We ran DFT-r2SCAN on the rhombohedral NaTaN2(11-20) surface in R-3m, No. 166 (film thickness 6.2 Å) and found that its computed minimum direct energy gap is 1.870 eV.
We ran DFT-PBE on a N-for-C substitution in titanium aluminium carbide 312 MAX phase (substitution level 1/16) and found that its unit-cell parameter a is 3.077 Å, its length of lattice vector c is 18.61 Å, its mean distance between the dopant and its 6 nearest neighbours is 2.127 Å and its volume change per atom is -0.419 %.
We ran DFT (LDA) on the θ-aluminum(III) oxide(110) surface in C2/m, No. 12 (film thickness 8.5 Å) and found that its computed minimum direct energy gap is 3.366 eV. In the lab, bulk Al2O3 (R-3c) shows a band gap of 9.0 eV.
When a neutral Se vacancy (site 3 of 6) in HgZn5Se6 in Pm (24-atom cell, from the pure elements) is calculated with DFT-PBEsol, the energy of formation is 3.71 eV.